First-principles data

Task: estimate the LDA result for rhombohedral KNbO3 (space group R3m) (remark: without LO-TO splitting).
Answer: ω_max(Γ) 565 cm⁻¹
As measured, it has a highest zone-centre phonon of 600 cm⁻¹ (A1(TO) frequency).